Calculated properties

Calculations on Ti4Si3Ge (space group Pmmm) with PBE yield a volume of 15.0 Å^3/atom.
With PBE, we obtain for GaLi2Sb (space group Fm-3m) a volume of 19.2 Å^3/atom.
Calculations on ZrSeTe (space group C2/m) with LDA yield a volume of 25.8 Å^3/atom.
With revPBE, we obtain for GaAlP2 (space group P-4m2) a volume of 21.2 Å^3/atom.
Calculations on ZrWN2 (space group P-3m1) with PBE yield a volume of 11.2 Å^3/atom.
With PBEsol, we obtain for SnBiPd2 (space group P-6m2) a volume of 20.9 Å^3/atom.
Calculations on In2Ga2P2BiSb (space group P3m1) (1 + 1 superlattice) with PET-MAD-S 1.6 (machine-learned potential) yield a volume of 28.0 Å^3/atom.
Calculations on Zn3S2Se (space group R3) with PET-MAD-S 1.6 (machine-learned potential) yield a volume of 20.6 Å^3/atom.
Calculations on LiAsSe2 (space group Cm) with PET-OMAD-S (machine-learned potential) yield a volume of 20.5 Å^3/atom. In the lab, LiAsSe2 (Cc) shows a volume of 21.74 Å³/atom (100 K, diffraction).
Calculations on YScO3 (yttrium scandate) (space group P-3m1) (2:2 superlattice) with PBEsol yield a volume of 12.0 Å^3/atom.
Calculations on ordered Al0.5In0.5N (space group R-3m) with PET-OMat-S (machine-learned potential) yield a volume of 10.7 Å^3/atom.
With PBE, we obtain for CoCuAlAs (space group Pmn21) a volume of 14.0 Å^3/atom.
Calculations on ordered Cd0.5Hg0.5Se (space group P3m1) (1:1 superlattice) with Stillinger-Weber (force field) yield a volume of 27.9 Å^3/atom.
Calculations on kesterite Cu2ZnSnSe4 (space group I-4) with PW91 yield a volume of 24.1 Å^3/atom. Experiment gives Cu2ZnSnSe4 (I-42m) a volume of 22.93 Å³/atom (diffraction).
Calculations on ordered Sr0.5Ca0.5H2 (space group P4/nmm) (2:2 superlattice) with PBEsol yield a volume of 14.5 Å^3/atom.
With PET-OMat-S (machine-learned potential), we obtain for Sn5PbLaCa (space group Pmm2) (1:1 superlattice) a volume of 28.1 Å^3/atom.